AgBiOSe (P4/nmm): theory against experiment

Band gap
- calculated, HSE06+D3: 1.13 eV
- calculated, PBEsol+D3(BJ): 0.24 eV
- calculated, HSE12: 1.34 eV
- calculated, TASK: 1.23 eV
- calculated, N12: 0.38 eV
- calculated, PBEsol: 0.33 eV
- calculated, WC+SOC: 0.20 eV
- calculated, r2SCAN+D3(BJ): 0.77 eV
- calculated, vdW-DF-cx: 0.38 eV
- calculated, HSE06: 1.13 eV
- calculated, MN12-SX: 1.18 eV
- calculated, LDA: 0.21 eV
- calculated, mBJ: 1.13 eV
- calculated, r²SCAN: 0.75 eV
- lab: 0.96 eV (powder, optical characterization)